Calculated properties

- LaZn2As2 (space group P-3m1), (10-11) surface, 9.7 Å film: HSE06 calculated band gap 0.00 eV
- Ta3Ru3GeSi2 (space group P-62m): AM05 density of states within about 0.4 eV of the Fermi level 0.625 states/eV per atom
- monoclinic Ir8Ni3 (space group C2/m): MACE-MPA-0 (machine-learned potential) (remark: without LO-TO splitting) top optical phonon 186 cm-1
- Ga2PAs, film, in (110) orientation,, about 10 Å thick, with Sb for the outermost As: HSE06 ionization energy 5.01 eV
- trigonal Pd3Au4AgSn8 (space group P-3m1), neutral silver-on-gold antisite (Ag_Au) (next to 1 Ag, 1 Pd and 6 Sn), 48-atom cell, from the pure elements: r²SCAN+D3(BJ)+SOC (remark: doubtful: it includes the strain energy of another functional's geometry) defect formation energy 0.59 eV
- monoclinic Mg3Au2Zn4(010) (space group C2/m), 4.3 Å film: N12 work function 3.66 eV
- orthorhombic Ni5PdSi3 (space group Amm2): r2SCAN energy of formation -0.50 eV/atom
- Hf4ZrS4Se6, 2D sheet: r2SCAN lattice constant a 3.734 Å, lattice constant b 32.27 Å, height between the outermost atoms 3.262 Å
- tetragonal LaPdNiSb2(100) (space group P4/nmm), 4.6 Å film: BEEF-vdW (remark: doubtful: it includes the strain energy of another functional's geometry) surface energy 0.74 J/m2
- tetragonal Pd2AgAuSb8 (space group I4/mmm): HSE06 (remark: doubtful: it includes the strain energy of another functional's geometry) energy of formation -0.10 eV/atom
- tetragonal Cs2CuAuCl6(100) (space group I4/mmm), 7.1 Å film: HSE06 ionization energy 6.68 eV
- Zn3Al (space group P4/mmm), Cu substituting for Zn (next to 4 Al and 8 Zn), 1 in 24: r2SCAN density of states within about 0.4 eV of the Fermi level 0.278 states/eV per atom
- α-copper(II) orthovanadate (space group P-1), silver atom occupying a copper lattice site (Ag_Cu) (5-fold site), 1 in 6: HSE06 (remark: doubtful) calculated widest gap near the Fermi level 1.941 eV; vs experiment: undoped Cu3V2O8 (P-1): band gap 2.18 eV (powder, diffuse reflectance)
- trigonal InMnVF6 (space group P312), neutral fluorine self-interstitial (F_i), 27-atom cell, from the pure elements: r2SCAN (remark: doubtful: the cells may be in different spin or electronic states, so their differences needn't come from the stated change) defect formation energy -3.16 eV
- cubic Co6BSn2(111) (space group Fm-3m), 17.2 Å film: r2SCAN mean distance to the nearest neighbour 2.107 Å, distance between the film's outermost nuclei 16.07 Å, shortest distance between two atoms 1.937 Å
- tetragonal Zr4NbZn5 (space group P4/mmm), neutral zinc monovacancy (V_Zn) (site 3 of 3), 40-atom cell: r2SCAN mean outward shift of the defect site's first shell of neighbours -0.046 Å, largest shift of a host atom 0.099 Å
- monoclinic HgZn4SeTe4(010) (space group Cm), 4.3 Å film: HISS calculated smallest direct gap 3.215 eV
- tetragonal RuRh2Pt(100) (space group I-4m2), 7.6 Å film: r²SCAN+SOC work function 5.23 eV
- Ba2Ir3O9 (space group I23), Sr substituting for Ba, 1 in 4: HSE06 density of states within about 0.4 eV of the Fermi level 0.332 states/eV per atom
- monoclinic Y2NiF8(110) (space group C2/m), 16.5 Å film: LDA net moment 0.18 μB/atom
- monoclinic K2AgAuSeS (space group Cm): r²SCAN+SOC hole mass (harmonic mean over directions) 0.344 m_e
- monoclinic CoTi2S4(001) (space group C2/m), 5.1 Å film: r2SCAN mean distance to the nearest neighbour 2.249 Å, distance between the film's outermost nuclei 4.443 Å, shortest distance between two atoms 2.188 Å
- tetragonal TlHF2(100) (space group I4/mcm), 11.7 Å film: r2SCAN surface energy 0.17 J/m2
- tetragonal TiRh4Al3 (space group P4/mmm), neutral rhodium monovacancy (V_Rh), 32-atom cell, from the pure elements: PET-OMat-S (machine-learned potential) defect formation energy 2.19 eV
- MgZnTe2, film, in (110) orientation,, about 11 Å thick, with S for the outermost Te: PBEsol ionization energy 5.46 eV
- monoclinic Fe3CoPt4Ni6 (space group Pm): PBEsol calculated band gap 0.00 eV
- Ba2GeP2 (space group P21/c), Cu substituting for Ge, 1 in 8: r2SCAN lattice constant a 8.614 Å, lattice constant b 9.590 Å, lattice constant c 7.532 Å, mean distance from the doped site to its 3 nearest neighbours 2.336 Å, change in volume per atom -0.297 %
- trigonal YSb4Te7 (space group P-3m1), tin atom occupying an antimony lattice site (Sn_Sb) (3-fold site), 1 in 12: rVV10 density of states within about 0.4 eV of the Fermi level 0.369 states/eV per atom
- triclinic RbCdInI5Br (space group P1): LAK calculated band gap 2.36 eV
- full-Heusler TiRu2Si(110), 18.9 Å film: HSE06 (remark: doubtful: it includes the strain energy of another functional's geometry) surface energy 2.97 J/m2
- triclinic Mg3BeCd2Se6 (space group P1): HSE06 energy of formation -1.09 eV/atom
- Ca2IrNi4Sb3 (space group C222), Ag substituting for Ni (site 3 of 3), 1 in 12: r2SCAN substitution energy 0.82 eV